Simulation summary

r2SCAN and r2SCAN+rVV10 gives cubic La3Cu3Bi4 in I-43d, No. 220 an electronic part of the relative permittivity (εel) of 25.3, an ε_ionic of 5.18, a refractive index n of 5.03, a birefringence of 0.000, an optical reflectivity at photon energies below Eg of 0.446 and an electronic polarisability of 53.5 Å³ per formula unit.
DFT (r2SCAN) gives alpha-Tb2S3 an electronic part of the relative permittivity (εel) of 7.26, an ε_ionic of 11.4, a refractive index n of 2.69, a birefringence of 0.042, an optical reflectivity at photon energies below Eg of 0.210 and an electronic polarisability of 17.6 Å³ per formula unit.
r2SCAN and r2SCAN+rVV10 predicts that hexagonal CdS in P63mc, No. 186 has an electronic part of the relative permittivity (εel) of 5.46, an ε_ionic of 3.38, a refractive index n of 2.34, a birefringence of 0.003, an optical reflectivity at photon energies below Eg of 0.160 and an electronic polarisability of 7.14 Å³ per formula unit. Experimentally, CdS (hexagonal, P63mc) has a size of the birefringence of 0.023 (at 589 nm). Experimentally, CdS (phase not stated) has a refractive index of 2.5 (average over directions). Experimentally, CdS (wurtzite, P63mc) has an electronic permittivity of 5.4.
r2SCAN+U and HSE06 gives tetragonal SrNi2V2O8 in I41cd, No. 110 an electronic part of the relative permittivity (εel) of 4.19, an ε_ionic of 8.06, a refractive index n of 2.05, a birefringence of 0.022, an optical reflectivity at photon energies below Eg of 0.118 and an electronic polarisability of 19.0 Å³ per formula unit.
hybrid DFT (HSE06) predicts that triclinic SrZnFe(PO4)2 in P-1, No. 2 has an electronic part of the relative permittivity (εel) of 2.91, a refractive index n of 1.71, a birefringence of 0.043, an optical reflectivity at photon energies below Eg of 0.068 and an electronic polarisability of 14.5 Å³ per formula unit.
DFT (r2SCAN) gives tetragonal La2Cu2O2TeS in P4mm, No. 99 an electronic part of the relative permittivity (εel) of 7.35, an ε_ionic of 13.6, a refractive index n of 2.71, a birefringence of 0.210, an optical reflectivity at photon energies below Eg of 0.213 and an electronic polarisability of 24.3 Å³ per formula unit.
hybrid DFT (HSE06) gives cubic KYb3F10 an electronic part of the relative permittivity (εel) of 2.32, a refractive index n of 1.52, a birefringence of 0.000, an optical reflectivity at photon energies below Eg of 0.043 and an electronic polarisability of 13.5 Å³ per formula unit.
hybrid DFT (HSE06) gives trigonal CaRhAsO6 in P-31c, No. 163 an electronic part of the relative permittivity (εel) of 6.53, a refractive index n of 2.56, a birefringence of 0.951, an optical reflectivity at photon energies below Eg of 0.191 and an electronic polarisability of 16.9 Å³ per formula unit.
hybrid DFT (HSE06) gives monoclinic C2H9Ag2N2S3Sb in Pc, No. 7 an electronic part of the relative permittivity (εel) of 4.55, a refractive index n of 2.13, a birefringence of 0.312, an optical reflectivity at photon energies below Eg of 0.131 and an electronic polarisability of 30.3 Å³ per formula unit.
hybrid DFT (HSE06) gives weberite-type La3NbO7 in Pnma, No. 62 an electronic part of the relative permittivity (εel) of 4.27, a refractive index n of 2.07, a birefringence of 0.035, an optical reflectivity at photon energies below Eg of 0.121 and an electronic polarisability of 20.7 Å³ per formula unit.
DFT (r2SCAN) predicts that Sc2P3N7 in P-421m has an electronic part of the relative permittivity (εel) of 5.48, an ε_ionic of 8.75, a refractive index n of 2.34, a birefringence of 0.076, an optical reflectivity at photon energies below Eg of 0.161 and an electronic polarisability of 17.8 Å³ per formula unit.
hybrid DFT (HSE06) gives tetragonal Cd4BeTe5 in I-4, No. 82 an electronic part of the relative permittivity (εel) of 7.11, a refractive index n of 2.67, a birefringence of 0.013, an optical reflectivity at photon energies below Eg of 0.207 and an electronic polarisability of 50.7 Å³ per formula unit.
r2SCAN and HSE06 predicts that cubic HgCr2S4 in Fd-3m, No. 227 has an electronic part of the relative permittivity (εel) of 8.37, an ε_ionic of 4.19, a refractive index n of 2.89, a birefringence of 0.000, an optical reflectivity at photon energies below Eg of 0.236 and an electronic polarisability of 23.1 Å³ per formula unit. Measurements on HgCr2S4 (Fd-3m) find an electronic permittivity of 7 (normal cubic spinel, ceramic, 300 K, far-infrared reflectivity fit).
hybrid DFT (HSE06) predicts that tetragonal AgCu2PS4 in I-42m, No. 121 has an electronic part of the relative permittivity (εel) of 6.77, a refractive index n of 2.60, a birefringence of 0.016, an optical reflectivity at photon energies below Eg of 0.198 and an electronic polarisability of 23.1 Å³ per formula unit.
r2SCAN and HSE06 gives monoclinic Na2Mn2Se3 in C2/c, No. 15 an electronic part of the relative permittivity (εel) of 4.62, an ε_ionic of 3.89, a refractive index n of 2.15, a birefringence of 0.088, an optical reflectivity at photon energies below Eg of 0.133 and an electronic polarisability of 22.1 Å³ per formula unit.
hybrid DFT (HSE06) gives cubic AgAlCr4Se8 in F-43m, No. 216 an electronic part of the relative permittivity (εel) of 9.02, a refractive index n of 3.00, a birefringence of 0.000, an optical reflectivity at photon energies below Eg of 0.250 and an electronic polarisability of 52.3 Å³ per formula unit.
hybrid DFT (HSE06) predicts that orthorhombic Hg2PO3F in Ibam, No. 72 has an electronic part of the relative permittivity (εel) of 3.41, a refractive index n of 1.85, a birefringence of 0.341, an optical reflectivity at photon energies below Eg of 0.089 and an electronic polarisability of 13.2 Å³ per formula unit.
hybrid DFT (HSE06) predicts that perovskite CrPuO3 has an electronic part of the relative permittivity (εel) of 5.39, a refractive index n of 2.32, a birefringence of 0.052, an optical reflectivity at photon energies below Eg of 0.158 and an electronic polarisability of 8.13 Å³ per formula unit.
r2SCAN and r2SCAN+rVV10 gives orthorhombic CaAu2GeS4 in I222, No. 23 an electronic part of the relative permittivity (εel) of 6.26, an ε_ionic of 7.50, a refractive index n of 2.50, a birefringence of 0.247, an optical reflectivity at photon energies below Eg of 0.184 and an electronic polarisability of 28.0 Å³ per formula unit.
r2SCAN and r2SCAN+rVV10 gives monoclinic IrBr3 in C2/m, No. 12 an electronic part of the relative permittivity (εel) of 5.46, an ε_ionic of 0.40, a refractive index n of 2.34, a birefringence of 0.404, an optical reflectivity at photon energies below Eg of 0.161 and an electronic polarisability of 14.9 Å³ per formula unit.
hybrid DFT (HSE06) gives tetragonal CaGa2Te4 in I422, No. 97 an electronic part of the relative permittivity (εel) of 8.79, a refractive index n of 2.96, a birefringence of 0.473, an optical reflectivity at photon energies below Eg of 0.246 and an electronic polarisability of 37.3 Å³ per formula unit.
hybrid DFT (HSE06) predicts that MnSe3O9 in Cc has an electronic part of the relative permittivity (εel) of 2.92, a refractive index n of 1.71, a birefringence of 0.050, an optical reflectivity at photon energies below Eg of 0.068 and an electronic polarisability of 19.1 Å³ per formula unit.
r2SCAN and r2SCAN+rVV10 predicts that BiIn2S4 in P4/nnc has an electronic part of the relative permittivity (εel) of 6.52, an ε_ionic of 8.38, a refractive index n of 2.55, a birefringence of 0.011, an optical reflectivity at photon energies below Eg of 0.191 and an electronic polarisability of 29.2 Å³ per formula unit.
r2SCAN and PBEsol+U gives orthorhombic MnThSe3 in Cmcm, No. 63 an electronic part of the relative permittivity (εel) of 10.3, an ε_ionic of 16.6, a refractive index n of 3.21, a birefringence of 0.132, an optical reflectivity at photon energies below Eg of 0.275 and an electronic polarisability of 21.8 Å³ per formula unit.
hybrid DFT (HSE06) predicts that monoclinic BaO2 in C2/c, No. 15 has an electronic part of the relative permittivity (εel) of 3.33, a refractive index n of 1.82, a birefringence of 0.052, an optical reflectivity at photon energies below Eg of 0.085 and an electronic polarisability of 5.19 Å³ per formula unit. Experiment gives BaO2 (I4/mmm) a refractive index of 1.775 (at 589 nm, middle principal value).
hybrid DFT (HSE06) gives LaRuF6 in Fm-3m an electronic part of the relative permittivity (εel) of 2.17, a refractive index n of 1.47, a birefringence of 0.000, an optical reflectivity at photon energies below Eg of 0.037 and an electronic polarisability of 10.8 Å³ per formula unit.
hybrid DFT (HSE06) predicts that spinel CuInSnS4 in Imma, No. 74 has an electronic part of the relative permittivity (εel) of 7.43, a refractive index n of 2.73, a birefringence of 0.027, an optical reflectivity at photon energies below Eg of 0.215 and an electronic polarisability of 23.7 Å³ per formula unit.
DFT (r2SCAN) predicts that orthorhombic PtSnS in Pca21, No. 29 has an electronic part of the relative permittivity (εel) of 16.9, an ε_ionic of 6.36, a refractive index n of 4.12, a birefringence of 0.093, an optical reflectivity at photon energies below Eg of 0.371 and an electronic polarisability of 11.7 Å³ per formula unit.
hybrid DFT (HSE06) gives trigonal BaCa2P2 in P-3m1, No. 164 an electronic part of the relative permittivity (εel) of 5.93, a refractive index n of 2.43, a birefringence of 0.051, an optical reflectivity at photon energies below Eg of 0.174 and an electronic polarisability of 22.7 Å³ per formula unit.
r2SCAN and r2SCAN+rVV10 predicts that monoclinic Pb2Ti3O8 in C2/m, No. 12 has an electronic part of the relative permittivity (εel) of 5.72, an ε_ionic of 46.7, a refractive index n of 2.39, a birefringence of 0.129, an optical reflectivity at photon energies below Eg of 0.168 and an electronic polarisability of 25.8 Å³ per formula unit.
DFT (r2SCAN) predicts that monoclinic Li5TaO5 in C2/c, No. 15 has an electronic part of the relative permittivity (εel) of 3.03, an ε_ionic of 6.58, a refractive index n of 1.74, a birefringence of 0.071, an optical reflectivity at photon energies below Eg of 0.073 and an electronic polarisability of 10.9 Å³ per formula unit.
DFT (r2SCAN) gives BaSrCu2Se2F2 in P4mm an electronic part of the relative permittivity (εel) of 5.42, an ε_ionic of 7.29, a refractive index n of 2.33, a birefringence of 0.396, an optical reflectivity at photon energies below Eg of 0.159 and an electronic polarisability of 21.9 Å³ per formula unit.